First-principles data

C15 NbCo2 (Fd-3m, No. 227), -1% biaxial strain in the (001) plane
functional: PET-MAD-S 1.6 (machine-learned potential)
total energy per atom referenced to zero strain: 2.566 meV per atom
average of the two in-plane principal stresses (tension taken as positive): -3.343 GPa

Cr2OSBr2 (Pmm2)
functional: PBE
highest spin moment of any atom: 3.306 μB

K2S3 (Cmc21, No. 36)
functional: PBEsol
hole eff. mass (directional harmonic avg.): 2.137 mₑ

C15 ZrW2, -2.4% biaxial strain in the (001) plane
functional: PBE
remark: without LO-TO splitting
maximum zone-center phonon frequency (no LO-TO splitting): 269 1/cm

InGaSe3, two-dimensional crystal
functional: LDA
remark: doubtful
ionization potential (IP): 6.22 eV

demicheleite-(Br) (BiSBr) (Pnma, No. 62), +3.6% uniaxial strain along [010], other dimensions held
functional: r²SCAN+rVV10
conduction-band effective mass: 0.44 mₑ

FeCoSi4 (R-3m, No. 166), -1.2% biaxial strain in the (0001) plane
functional: LDA
N(E) within ~0.2 eV of EF: 0.588 states/eV per atom

Heusler LiAg2In
functional: LAK
volume per atom: 19.6 Å^3/atom
measured: volume = 17.72 Å³/atom (diffraction)

Sr3CdF8 (Pm-3m, No. 221), on the lattice of Ca3CdF8
functional: PBE
remark: without LO-TO splitting
maximum zone-center phonon frequency (no LO-TO splitting): 415 1/cm

cubic CaZrO3 (Pm-3m, No. 221), on the lattice of SrZrO3
functional: r²SCAN
remark: doubtful
hole eff. mass (directional harmonic avg.): 1.315 mₑ

TaNbSe5 (P2/m, No. 10)
functional: LDA
remark: doubtful: it includes the strain energy of another functional's geometry
heat of formation: -0.35 eV per atom

HfPt2CoSi4 (Pm), on the lattice of TiPt2CoSi4
functional: PBE
N(E) within ~0.2 eV of EF: 0.353 states/eV per atom

Ga8P3NAs4 (R3m, No. 160)
functional: PBEsol
bulk modulus K: 80 GPa

PtPd3Ni2Si3 (Amm2, No. 38)
functional: LDA (VWN)
N(E) within ~0.2 eV of EF: 0.218 states/eV per atom

Ba5P4 (Pnma), +0.8% uniaxial strain along [001]
functional: PBE
hole eff. mass (directional harmonic avg.): 0.627 mₑ

HfSiC2 (P63mc), +1.5% biaxial strain in the (10-10) plane
functional: PBEsol
lowest zone-centre optic mode frequency (negative when imaginary): 42.99 1/cm